First-principles data

PBE+D3(BJ) predicts that the (11$\bar{2}$0) CGeSi$_{2}$ surface (#160) (6.7 Å thick) has a work function of 4.57 eV.

DFT (PBE) predicts that the (010) surface of Ge5STe4 (Cm) (4.2 Å film) has a mean distance to the nearest neighbour of 2.691 Å, a distance between the film's outermost nuclei of 2.338 Å and a shortest distance between two atoms of 2.423 Å.

DFT-LDA gives rock-salt OSm (remark: doubtful) a density of states within about 0.4 eV of the Fermi level of 1.809 states/eV per atom and a spin polarisation near the Fermi level of 94.56 %.

DFT (r2SCAN) gives a two-dimensional (2D) nanosheet of AlB$_{3}$P$_{4}$ an ionization potential of 5.38 eV.

DFT (PBE) predicts that the (100) LiP$_{5}$ surface (#33) (15.7 Å thick) has a mean distance to the nearest neighbour of 2.269 Å, a distance between the film's outermost nuclei of 14.45 Å and a shortest distance between two atoms of 2.190 Å.

rev-vdW-DF2 gives the (11-20) surface of In2PAs (R3m) (10.6 Å film) an electron affinity of 4.40 eV.

DFT (PBEsol) predicts that bcc Nb (remark: doubtful) has a density of states within about 0.4 eV of the Fermi level of 1.347 states/eV per atom.

DFT (r2SCAN) gives a sheet of H2NiO2 (P-3m1) (2 layers) a mean electron mass of 0.72 electron masses.

PBE+D3(BJ)+SOC gives Cs2TeSe4 (C2/m) a mean electron mass of 0.42 electron masses.

DFT (PBEsol) predicts that O at the N position in Ti₄BNS₂ (No. 164) (on 1 of 4 sublattice sites) has a density of states within about 0.4 eV of the Fermi level of 0.312 states/eV per atom.

HSE06@PBE predicts that Cd$_{2}$Cs$_{2}$SeTe$_{5}$Y$_{2}$ (#38) has a theoretical band gap of 2.28 eV.

rev-vdW-DF2 gives the neutral tellurium vacancy (VTe) (site 5 of 7) in BiGeSb$_{3}$Te$_{7}$ (#156) (36 atoms per supercell) a mean outward shift of the defect site's first shell of neighbours of -0.067 Å and a largest shift of a host atom of 0.672 Å.

DFT (PBEsol) predicts that the neutral magnesium vacancy (VMg) in AlGaMgO$_{4}$ (#74) (28 atoms per supercell) has a largest spin moment on one atom of 0.399 μB.

hybrid DFT (HSE06) predicts that a two-dimensional (2D) nanosheet of BiSb$_{3}$Se$_{4}$Te$_{2}$ (#6) (1 ML) has a theoretical band gap of 1.32 eV.

DFT (PBEsol) gives GeO$_{8}$Si$_{2}$Sn (#6) an energy of formation of -2.20 eV per atom.

DFT (PBEsol) gives a neutral K vacancy (4-fold site) in K3TaO8 (I-42m) (24-atom cell) a net spin moment of the cell of 0.999 μB and a largest spin moment on one atom of 0.093 μB.

PW91 gives the (100) surface of K4IrO4 (I4/m) (15.6 Å film) an ionization potential of 1.10 eV.

rSCAN gives Ir substituting for Ru (next to 6 Ge, 6 Ru and 1 Si) in Ru4Ge3Si (R3) (1 in 16) a theoretical gap between filled and empty levels of 0.000 eV.

PBE0@PBE predicts that the neutral sulfur vacancy (VS) (site 2 of 4) in MoS$_{8}$W$_{3}$ (#187) (48 atoms per supercell) has a theoretical widest gap near the Fermi level of 1.582 eV and a theoretical gap between filled and empty levels of 1.582 eV. In the lab, Mo0.25W0.75S2 (alloy, P63/mmc) shows a band gap of 2.27 eV (1 layer, 300 K, scanning tunnelling spectroscopy).

DFT (PBEsol) gives the (110) surface of rock-salt SnAs (Fm-3m) (6.1 Å film) a surface energy of 0.72 J/m².

DFT-LDA predicts that Nb4C3 (Fmmm) has a lattice constant a of 6.223 Å, a lattice constant b of 6.222 Å, a lattice constant c of 8.823 Å, a density of 7.926 g/cm³, a mean distance to the nearest neighbour of 2.152 Å and a mean distance from C to its 6 nearest neighbours of 2.190 Å.

PBE0@PBE predicts that BiGe$_{4}$InSb$_{2}$Te$_{10}$ (#6) has a theoretical band gap of 1.14 eV.

rev-vdW-DF2 predicts that Mo$_{2}$STe$_{3}$ (#26) has a volume of 23.7 Å³ per atom.

HSE06@PBE gives a (100)-oriented surface of matlockite (ClFPb) (#129) (8.1 Å thick) a theoretical band gap of 4.91 eV. Measurements on bulk ClFPb (P4/nmm) find a band gap of 5.2 eV (single crystal, reflection spectroscopy).

DFT (PBE) predicts that a phosphorus-on-carbon substitution (PC) (site 2 of 6) in C$_{2}$SiTi (#156) (site fraction 1/24) (remark: doubtful: it includes the strain energy of another functional's geometry) has a substitution energy of 1.21 eV.

DFT (PBEsol) gives the (001) surface of B20 CoSi (P213) (4.4 Å film) a surface energy of 2.20 J/m².

DFT (PBE) gives a (0001)-oriented surface of geikielite (MgO$_{3}$Ti) (#148) (4.7 Å thick) a theoretical band gap of 2.02 eV. As measured, bulk MgO3Ti (R-3) has a band gap of 3.7 eV (298 K).

DFT (PBEsol) gives Sn substituting for Ge (next to 6 Pd and 3 Ti) in TiPdGe (P-62m) (1 in 9) a substitution energy of 0.85 eV.

AM05 predicts that a bismuth-on-tin substitution (BiSn) in rock-salt PSn (site fraction 1/16) has a density of states within about 0.4 eV of the Fermi level of 0.334 states/eV per atom.

DFT (PBEsol) predicts that the (11-20) surface of LiBiO3 (R-3c) (5.5 Å film) has an ionization potential of 7.19 eV.

DFT-LDA predicts that MoSi$_{4}$W (#123) has a lattice constant a of 3.182 Å, a lattice constant c of 7.778 Å, a density of 8.268 g/cm³, a mean distance to the nearest neighbour of 2.575 Å and a shortest distance between two atoms of 2.557 Å.

DFT (PBE) gives CaCdClP (#187) a mean electron mass of 0.04 electron masses.